DFT results

CGeSi<sub>4</sub> (space group No. 8) | rSCAN | density of states within about 0.2 eV of the Fermi level: 0.050 states/eV per atom
AgAl (space group No. 166), (11-20) surface, 8.8 Å thick layer | WC | density of states within about 0.2 eV of the Fermi level: 0.406 states/eV per atom
rhombohedral chromium(III) chloride, 2D slab, 1 monolayer | HSE06 | ionization energy: 8.50 eV
CoNiSi<sub>4</sub> (space group No. 123) | BLYP | density of states within about 0.2 eV of the Fermi level: 0.187 states/eV per atom
NbSe<sub>3</sub>Ta (space group No. 11), (010) surface, 6.9 Å thick layer | r2SCAN (remark: doubtful: it includes the strain energy of another functional's geometry) | surface energy: 0.81 J/m²
NaCl-type tin selenide, (001) surface, 12.0 Å thick layer | PBE (remark: doubtful: it includes the strain energy of another functional's geometry) | surface energy: 0.22 J/m²
rock-salt tin telluride, neutral missing Te atom, 32 atoms/cell | PBEsol | mean outward shift of the defect site's first shell of neighbours: -0.166 Å | largest shift of a host atom: 0.607 Å
diamond (carbon) | HSEsol | calculated widest gap near the Fermi level: 5.282 eV | calculated gap between filled and empty levels: 5.282 eV; vs experiment: band gap = 5.45 eV (diamond, 298 K)
ε-indium monoselenide, ε<sub>biaxial</sub> = +2%, strain plane (0001) | PBE+D3(BJ) | lattice constant a: 4.105 Å | lattice constant c: 16.32 Å; vs experiment: unstrained InSe (P-6m2): a = 4.005, c = 16.64 Å (X-ray diffraction)
AgClInP (space group No. 8), at a (10-10) biaxial strain of +4.5%, indices referred to the ordered structure's axes | HSE06 | calculated widest gap near the Fermi level: 1.469 eV | calculated gap between filled and empty levels: 1.469 eV
NbS<sub>4</sub>Sc (space group No. 10), 2D slab, 1 monolayer | PBE+D3(BJ) | density of states within about 0.2 eV of the Fermi level: 0.104 states/eV per atom
N<sub>2</sub>VW (space group No. 44) | r2SCAN | lattice constant a: 2.813 Å | lattice constant b: 5.489 Å | lattice constant c: 4.853 Å
ordered In<sub>0.5</sub>Ga<sub>0.5</sub>Se (space group No. 6) | LDA (remark: doubtful: it includes the strain energy of another functional's geometry) | energy of mixing from InSe and GaSe in the R3m structure: 9.576 meV/atom
I<sub>8</sub>MgPb<sub>3</sub> (space group No. 10) | PBEsol+D3 | hole mass (harmonic mean over directions): 1.040 m_e
ordered Ga<sub>0.5</sub>Al<sub>0.5</sub>P (space group No. 160), (11-20) surface, 7.7 Å thick layer | PBE (remark: doubtful: it includes the strain energy of another functional's geometry) | surface energy: 0.85 J/m²
NbO<sub>4</sub>V (space group No. 44) | PBEsol | volume: 17.5 Å³ per atom
MgFeF4, (100) film, about 10 Å thick ({110} on the underlying tetragonal axes), with H for the outermost F | PBEsol | magnetic moment: 0.67 μB per atom
sodium yttrium fluoride (NaYF<sub>4</sub>) (space group No. 166), (11-20) surface, 3.9 Å thick layer | PBEsol | calculated band gap: 6.66 eV
tungsten ditelluride (WTe<sub>2</sub>) (space group No. 31), 2D slab, 2L | r2SCAN | work function: 4.49 eV; vs experiment: WTe2 (Pmn21): work function = 4.9 eV ((001) face, laser ARPES)
AlInNSb (space group No. 160), Ge on the Sb site, on 1 of 7 sublattice sites | PBE | lattice constant a: 3.895 Å | lattice constant c: 19.88 Å | mean distance from the doped site to its 4 nearest neighbours: 2.521 Å | change in volume per atom: -2.261 %
ordered GaTe<sub>0.5</sub>Se<sub>0.5</sub> (space group No. 160), 2D slab, 2L | r²SCAN+D3(BJ)-ATM (remark: doubtful) | ionization energy: 5.03 eV
CdI2-type hafnium diselenide | PBE+D3(BJ) | calculated widest gap near the Fermi level: 0.316 eV | calculated gap between filled and empty levels: 0.316 eV; vs experiment: band gap = 1.13 eV
HfPtS<sub>6</sub>Zr, neutral missing Hf atom in a sheet, 36 atoms/cell | PBE | calculated widest gap near the Fermi level: 1.284 eV | calculated gap between filled and empty levels: 0.178 eV
RuPdSi4 (space group R-3m), (11-20) surface, 6.1 Å film | PBE | surface energy: 1.15 J/m²
CdGe<sub>3</sub>Rh<sub>2</sub> (space group No. 42) | SevenNet-0 (machine-learned potential) | volume: 17.0 Å³ per atom
C<sub>2</sub>HfSi (space group No. 160), Ga on the Si site, on 1 of 7 sublattice sites | WC (remark: doubtful: it includes the strain energy of another functional's geometry) | substitution energy: 1.63 eV
MgCdTe2 (space group R3m), under +0.75% of biaxial strain in the (0001) plane ({111} on the underlying cubic axes) | TASK | calculated widest gap near the Fermi level: 2.681 eV | calculated gap between filled and empty levels: 2.681 eV
B<sub>2</sub>CoMn (space group No. 26) | PBE | magnetic moment: 0.49 μB per atom; vs experiment: Co0.5Mn0.5B (alloy, Pnma): saturation moment per atom = 0.4245 μB (VSM)
CrN<sub>3</sub>Ti<sub>2</sub> (space group No. 164), (10-10) surface, 10.3 Å thick layer | LDA (remark: doubtful: it includes the strain energy of another functional's geometry) | surface energy: 3.14 J/m²
N<sub>4</sub>NbTi<sub>3</sub> (space group No. 65) | PBEsol | formation energy: -1.77 eV per atom
CsCl-type nickel monoaluminide, (110) surface, 10.1 Å thick layer | PBE | work function: 4.68 eV; vs experiment: work function = 4.81 eV (CsCl structure (B2), (110) face, photoemission low-energy cutoff)
MoNbS<sub>4</sub> (space group No. 187), Ta on the Nb site, on 1 of 4 sublattice sites | LDA (remark: doubtful: it includes the strain energy of another functional's geometry) | substitution energy: -0.08 eV